formula  symmetry  case  theory  remark  result  lab value
rhombohedral La₂MgO₆Sn  R3̄  -  r²SCANh  -  mean atomic volume 12.8 Å^3/atom  -
monoclinic Ir₂S₃Sb  P2₁  -  r²SCAN+rVV10  -  theoretical density 9.78 g/cc; decomposition energy ΔEd (compound minus competing phases) 92 meV atom⁻¹; cohesive energy 5.01 eV per atom; Fermi-level density of states 0.41 per eV per atom  -
hexagonal S₂Sn  P6₃mc  -  GGA-PBE  -  formation energy -0.39 eV per atom  S2Sn (P-3m1): formation enthalpy -40 kcal/mol, or -0.578 eV/atom (298 K)
CsAlCl4  I-4  -  r²SCAN+rVV10  -  computed band gap 6.24 eV  -
O3-NaO₂V  -  -  r²SCAN  -  theoretical density 4.27 g/cc  -
K2MgPdF6  P4/mmm  -  r²SCAN  -  mean atomic volume 14.2 Å^3/atom  -
orthorhombic Li₂Mn₆Na₃P₆  Cmm2  -  r²SCAN  -  theoretical density 3.16 g/cc; decomposition energy ΔEd (compound minus competing phases) 47 meV atom⁻¹; cohesive energy 3.38 eV per atom; Fermi-level density of states 0.26 per eV per atom  -
K5InSn3  P21/m  -  r²SCAN  -  formation energy -0.29 eV per atom  -
hexagonal AlBe₂  P6₃/mmc  -  r²SCAN  -  magnetic moment 0.00 μ_B/atom  -
Cs2Ag2ZnP2  C2/m  -  HSE  -  computed band gap 2.51 eV  -
hexagonal AuErIn  P6̄2m  -  r²SCAN  4f levels left out  computed band gap 0.00 eV  -
orthorhombic B₂Ru₂Sr  Fddd  -  r²SCAN  -  bulk modulus K 153 GPa  -
monoclinic Cu₂IO₆  P2  -  r²SCAN+rVV10  the magnetic order is undecided  site magnetic moment (max.) 0.96 μB; spontaneous magnetization 0.00 T; Fermi-level spin polarization magnitude 99 %; energy of the lowest non-ferromagnetic order relative to the ferromagnetic state -29 meV per magnetic atom  -
tetragonal Hf₂Pt₃ScSn₃  I4̄m2  no spin  GGA-PBE  -  formation energy -0.97 eV per atom  -
rhombohedral C₂FeO₆Rb  R3̄  -  r²SCAN  -  site magnetic moment (max.) 3.96 μB; spontaneous magnetization 0.00 T; energy of the lowest non-ferromagnetic order relative to the ferromagnetic state -30.6 meV per magnetic atom  -
Bi2MgO6  P42/mnm  -  r²SCAN+rVV10  -  bulk modulus K 147 GPa  -
trigonal HfO₈W₂  P3̄m1  -  HSE  -  mean atomic volume 17.5 Å^3/atom  -
hexagonal AsCaCu  P6₃/mmc  -  HSE  -  computed minimum vertical gap between the valence and conduction bands 1.28 eV  -
NiMn2VO6  P1  -  r²SCAN+rVV10  -  formation energy -2.11 eV per atom  -
A15 SbV₃  Pm3̄n  -  r²SCAN  -  theoretical density 7.73 g/cc; cohesive energy 4.42 eV per atom; Fermi-level density of states 0.42 per eV per atom  -
trirutile-type F₆Li₂Mo  -  -  r²SCAN+U  -  theoretical density 3.73 g/cc; decomposition energy ΔEd (compound minus competing phases) -41 meV atom⁻¹  -
KLi2MnF6  P-1  -  r²SCAN+U  -  theoretical density 2.97 g/cc; decomposition energy ΔEd (compound minus competing phases) 62 meV atom⁻¹  -
trigonal AlLiO₈S₂  P3  -  r²SCAN  -  magnetic moment 0.00 μ_B/atom  -
InNaO₆Si₂ pyroxene  -  -  HSE  -  magnetic moment 0.00 μ_B/atom  -
monoclinic Cl₅Na₄Tl  C2/m  -  r²SCAN+rVV10  -  magnetic moment 0.00 μ_B/atom  -
CoPt3  Pm-3m  -  r²SCAN  -  site magnetic moment (max.) 2.30 μB; spontaneous magnetization 0.62 T; Fermi-level spin polarization magnitude 8 %  ordered moment 1.64 μB (for Co, polarized neutron diffraction), saturation magnetisation 0.377 T
tetragonal BaP₄Rh₄  P4/mmm  -  r²SCAN+rVV10  -  mean atomic volume 18.8 Å^3/atom  -
delafossite AgRhO2  R-3m  -  r²SCAN  -  formation energy -0.72 eV per atom  -
tetragonal CuN₂P  I4̄2d  -  r²SCAN  -  formation energy -0.23 eV per atom  -
tetragonal AsMn₂RbS  I4mm  transition: Néel  r²SCAN linear response, Monte Carlo  -  Néel point calculated by the linear-response method 496 K  -
trigonal CdF₂OPb  P3m1  -  r²SCAN  -  mean atomic volume 16.0 Å^3/atom  -
hexagonal FeOs₃Zr₂  P6₃/mmc  -  GGA-PBE  -  magnetic moment 0.00 μ_B/atom  -